First-principles data

Compound & Space group & System & Method & Remark & Calculated energy gap [eV] & measured \\
\hline
V$_{3}$Si & #123 & - & GGA-PBEsol & - & 0.00 & V3Si (phase not stated): band gap = 0 eV (a metal, no gap) \\
KInS$_{2}$ & #166 & - & HSE & - & 2.97 & - \\
R-Nb2O5 & C2/m & - & B1WC & - & 3.61 & Nb2O5 (phase not stated): band gap = 3.4 eV (approximate) \\
ZnHg$_{3}$S$_{4}$ & #38 & on the lattice of ZnHg3Se4 & r²SCAN & doubtful: the gap is so narrow that the bands may be crossed or inverted & 0.14 & - \\
Al5P4As & Imm2 & at 2 GPa & DD-r2SCANH & - & 2.28 & - \\
Ga$_{2}$AlBSb$_{4}$ & #111 & - & B1WC & - & 0.71 & - \\
WTlOI$_{2}$Br$_{2}$ & #12 & - & DFT-LDA & - & 0.00 & - \\
Co$_{3}$Al$_{2}$Ge$_{2}$ & #71 & +1% biaxial strain in the (100) plane & HSE & - & 0.00 & - \\
Sr$_{2}$WO$_{5}$ & #15 & +2.4% biaxial strain in the (001) plane & DFT-LDA & - & 2.25 & unstrained Sr2WO5 (Pna21): band gap = 4.0 eV (powder, UV-vis diffuse reflectance) \\
Mg4SeTe3 & I-42m & - & GGA-PBEsol & - & 2.18 & - \\
AgRhSnS$_{4}$ & #74 & - & TASK & - & 1.10 & - \\
InGa$_{2}$AlSb$_{4}$ & #38 & -1% biaxial strain in the (100) plane & HSE & - & 0.84 & - \\
RbIn$_{2}$TlSe$_{4}$ & #187 & +2% biaxial strain in the (10-10) plane & r²SCAN & - & 1.10 & - \\
wurtzite AlAs & #186 & -3.6% uniaxial strain along [0001] & r²SCAN & - & 1.77 & unstrained AlAs (zincblende, F-43m): band gap = 2.23 eV (0 K) \\
rock-salt MgO & - & +1.5% uniaxial strain along [111] & DD-RSH-CAM & - & 8.31 & unstrained MgO (Fm-3m): band gap = 7.7 eV (approximate) \\
hexagonal Ga$_{2}$S$_{3}$ & - & -2% biaxial strain in the (0001) plane & DD-r2SCANH & - & 3.50 & unstrained Ga2S3 (α): band gap = 3.42 eV (77 K, transmission and reflectivity) \\
RbAgI2O6 & Pm & on the lattice of RbKI2O6 & HSE & - & 3.88 & - \\
MoO2Cl2 & Cc & - & HSE & - & 3.10 & - \\
SOCl$_{2}$ & #11 & - & HSE03 & - & 4.34 & - \\
LiCaTeI & #160 & - & GGA-PBEsol & - & 2.94 & - \\
HfIr$_{2}$Ga & #69 & - & vdW-DF-cx & - & 0.00 & - \\
SnGeSi6 & Pmm2 & at 4 GPa & r²SCAN & - & 0.34 & - \\
KAsF6 & R-3 & +1.5% uniaxial strain along [0001] & mTASK & - & 8.25 & - \\
Ag1 Cu1 O4 V2 & P-6m2 & - & HSE03 & doubtful: it relaxed to a cell whose proportions differ from the given one's by over 8% & 1.60 & - \\